r2SCAN+rVV10 predicts that AgAlSe₄Sn (I-4) has a magnetic moment of 0.00 μB per atom.
r²SCAN predicts that Al₂Cu₄Ti₃ (P-3m1) has a shear modulus of 65 GPa and a Young's modulus of 168 GPa.
r2SCAN+rVV10 predicts that CdNa₂S₄Sn (I-4) has a shear modulus of 7 GPa and a Young's modulus of 20 GPa.
r²SCAN gives GaHf₂Si (P2₁/m) a volume of 17.7 Å³ per atom.
r²SCAN gives Bi₂Se₄Tl (R-3m) (element: Bi) a mean screening shift of Bi 4f7/2 of 0.09 eV.
r²SCAN gives a (011) slab of HfN₆Sc₃Ta₂ (Cmcm) a surface energy of 2.39 J/m².
r2SCAN+rVV10 gives MnMo₇S₁₆ (Amm2) a bulk modulus of 56 GPa.
r2SCAN+rVV10 predicts that AgBr₆GdNa₂ (C2) has a bulk modulus of 16 GPa.
r²SCAN gives O₅Ra₂Y₂ (Pbam) a density-of-states mass of the electrons of 0.46 mₑ, a density-of-states mass of the holes of 6.69 mₑ, an electrons' least distance to the next band, among the states near their edge of 0.70 eV, an electron mass in the lightest direction of 0.43 mₑ, an electron mass in the heaviest direction of 0.55 mₑ and a distance from the electrons' edge to the other spin's of 0.00 eV.
r²SCAN gives gadolinium scandate (GdScO₃) (Ibca) a shear modulus of 68 GPa and a Young's modulus of 178 GPa.
r²SCAN gives PdY₂Zn₁₆ (R3m) a shear modulus of 51 GPa and a Young's modulus of 130 GPa.
r²SCAN predicts that calcite-type aluminum orthoborate (R-3c) has a volume of 7.9 Å³ per atom. When it is measured, the volume is 7.91 Å³/atom (diffraction).
HSE predicts that Ti3SnO8 (Immm) has a computed band gap of 3.44 eV.
RPBE gives the (001) surface of Y3Ge5 (Fdd2) (remark: on the second side of (001), next to Ge and Y, at a higher saddle than the lowest, with the bond at 1.25 Å) a transition-state energy for splitting N2 in RPBE of 1.481 eV.
r²SCAN gives CPV₃ (Cmcm) a volume of 11.2 Å³ per atom.
r²SCAN predicts that Co₄Fe₃Ge₂ (P-3m1) has a volume of 11.5 Å³ per atom.